According to PET-MAD-S 1.6 (machine-learned potential), Cs3RbLi2P2 [Pm] has a volume of 34.2 Å³/atom.
At the sX-LDA level, rhombohedral Pb₃ZnS₃Se [R3m] shows a calculated energy gap of 0.34 eV.
According to r2SCAN, tetragonal In₂Pt₃W [P4/mmm] (using the WNi₃In₂ cell parameters) (remark: without LO-TO splitting) has a highest optical phonon frequency at Γ of 237 1/cm.
At the MACE-MPA-0 (machine-learned potential) level, NbMo [Imma] shows a bulk modulus B0 of 248 GPa.
At the TM level, tetragonal Pb₂PdLaSi [I4mm] (using the LaPdGe₂Si cell parameters) shows a density of states N(E) averaged over approximately EF ± 0.2 eV of 0.248 states/eV per atom.
According to r2SCAN, CdInGaTe2S2 [P1] (on the lattice of ZnInGaTe2S2) has a calculated minimum direct band gap of 1.502 eV.
According to r2SCAN, orthorhombic copper(III) oxide [Fdd2] has a lowest q = 0 optical phonon frequency ν_opt (minus sign if imaginary) of 155.2 1/cm, an average lattice thermal conductivity at 300 K of 27.95 W/(m K) and a κl,avg (300 K, no isotope scattering) of 28.71 W/(m K).
At the HSE12 level, LaYBi2 [R-3m] shows a lowest q = 0 optical phonon frequency ν_opt (minus sign if imaginary) of 84.45 1/cm.
According to TASK, rhombohedral MgCaSe₂ [R3m] has a conduction-band effective mass of 0.73 mₑ.
According to PET-MAD-S 1.6 (machine-learned potential), monoclinic Bi₃Pb₂K₄Sb [Cm] has a S-wave velocity of the polycrystalline material of 1.100 km/s and a Debye temperature ΘD from the average sound velocity of 103.4 K.
According to LDA, ScZr4Al [Cmmm] has a density of states N(E) averaged over approximately EF ± 0.2 eV of 1.296 states/eV per atom.
At the SCAN0 level, GaAlPAs [R3m] (-3% uniaxial strain along [0001]) shows a calculated minimum direct band gap of 2.745 eV, an energy relative to the unstrained structure of 9.468 meV atom⁻¹ and a tension-positive uniaxial stress of -4.891 GPa.
At the r2SCAN+D3(BJ) level, tetragonal AgLiSO₄ [I-4] shows a volume of 13.7 Å³/atom.
According to PBEsol+DMFT, HfNbVN3 [Cm] has a largest persistent d-electron local moment in the paramagnet of 0.347 μ_B, a maximum instantaneous local moment of a d shell of 1.712 μ_B and a QP mass enhancement of 1.281.
According to r2SCAN, alpha-NiS [P63/mmc] has a volume of 13.2 Å³/atom. As measured, it has a volume of 13.60 Å³/atom (diffraction).
At the PBEsol level, tetragonal YNbO4 [I41/a] shows a calculated energy gap of 3.83 eV. When YNbO4 (C2/c) is measured, the band gap is 4.4 eV (transmittance).